Computed values

Lu6TeO12 (space group No. 148), cell parameters taken from Bi6TeO12 by DFT (PBEsol) => harmonic mean of the directional hole effective masses 3.910 m0, modulus of rigidity (Hill average) 45.41 GPa, aggregate Young's modulus Y (VRH) 110.1 GPa, elastic modulus C11 100.6 GPa, elastic modulus C12 24.99 GPa
Ni3MnHf2 (space group No. 166), parallel spin alignment by DFT (PBEsol) => total magnetic moment per atom 0.41 Bohr magnetons per atom
InPt2Ca2 (space group No. 71) by PET-OMat-S (machine-learned potential) (remark: without LO-TO splitting) => highest optical phonon frequency at Γ 198 cm-1
Ni9Fe2Cr (space group No. 123) by SevenNet-l3i5 (machine-learned potential) => heat of formation -0.07 eV/atom
LiK2Sb (space group No. 63) by HSE06 hybrid DFT => calculated energy band gap 1.35 eV
Ni8Y2SiGe (space group No. 71), (001) biaxial strain, ε = +1% by r2SCAN meta-GGA => electronic density of states near the Fermi level (within about 0.4 eV) 0.624 states/eV per atom, E_strained − E_unstrained 2.442 meV per atom, mean in-plane stress (negative in compression) 2.858 GPa
Ag3Ir4W (space group No. 139) by HSE06 hybrid DFT => electronic density of states near the Fermi level (within about 0.2 eV) 0.704 states/eV per atom, modulus of rigidity (Hill average) 79.78 GPa, aggregate Young's modulus Y (VRH) 213.4 GPa, elastic modulus C11 318.1 GPa, elastic modulus C12 157.2 GPa, elastic modulus C13 191.6 GPa
Hf2Mo3N4 (space group P-3m1) by r2SCAN meta-GGA => calculated energy band gap 0.00 eV
Co3Cr (space group No. 139) by SevenNet-0 (machine-learned potential) => volume 10.7 Å³ per atom
UFeAl (space group P-62m) by r2SCAN meta-GGA (remark: doubtful) => electronic density of states near the Fermi level (within about 0.2 eV) 1.243 states/eV per atom, spin polarization ratio near the Fermi energy 47.55 %, maximum site-projected spin moment 2.299 μB
Al3Zr2 (space group No. 43), (001) biaxial strain, ε = -2% by r2SCAN meta-GGA => cell length a 9.393 Å, b 13.66 Å, length of lattice vector c 5.633 Å, density 4.840 g/cm³, avg. NN distance r_NN 2.702 Å, minimum first-shell distance around Al 2.609 Å [experiment: Al3Zr2 (Fdd2): a = 9.601, b = 13.91, c = 5.578 Å (on the paper's own axes); unstrained Al3Zr2 (Fdd2): density = 4.7 g/cm³ (X-ray density)]
TaTi3Si2 (space group Fmm2) by r2SCAN-L => electronic density of states near the Fermi level (within about 0.2 eV) 0.546 states/eV per atom
NiPtBa2S6 (space group No. 225), at 2 GPa by PBEsol+DMFT => maximum long-time d-shell magnetic moment in the paramagnetic phase 0.107 μB, maximum instantaneous local moment of a d shell 1.054 μB, quasiparticle mass enhancement factor m*/m_b 1.039
Sb4SSe5 (space group No. 12) by TPSS => electronic density of states near the Fermi level (within about 0.2 eV) 0.120 states/eV per atom
RuTiSr2O6 (space group No. 123), 67% unlike-species pairs, P4/mmm ordering by r2SCAN meta-GGA => volume 11.9 Å³ per atom
C10H4Bi2S2 (space group No. 14), (001) biaxial strain, ε = +2% by HSE06+D3(BJ) => E_strained − E_unstrained 2.350 meV per atom, mean in-plane stress (negative in compression) 1.280 GPa
AlCuOSe (space group No. 129), at 2 GPa by HSE06 hybrid DFT => electronic density of states near the Fermi level (within about 0.2 eV) 0.103 states/eV per atom
Mg4CdHgS6 (space group P1), on the lattice of Mg4CdHgSe6 by B3LYP => calculated direct band gap 2.793 eV
Zn2Eu2SiGe (space group No. 187) by r2SCAN meta-GGA => total magnetic moment per atom 2.34 Bohr magnetons per atom
Zr2MnZn (space group P4/mmm) by r2SCAN meta-GGA => volume 17.1 Å³ per atom
Ni2Co2Fe3Mn (space group No. 38), at 5 GPa by r2SCAN meta-GGA => electronic density of states near the Fermi level (within about 0.2 eV) 0.812 states/eV per atom, spin polarization ratio near the Fermi energy -61.40 %, maximum site-projected spin moment 3.166 μB
Mg3S2Se (space group Cm) by r2SCAN meta-GGA => heat of formation -1.59 eV/atom
β-BBO (BBO), -1% strain applied along the [0001] axis by DFT (PBEsol) => ε(0) 8.1 [experiment: unstrained BaB2O4 (β, R3c): static permittivity = 6.7 (in the basal plane, constant stress)]
HfZrO4 (HZO) (space group No. 59) by DFT (PBEsol) => CBM effective mass 0.89 m0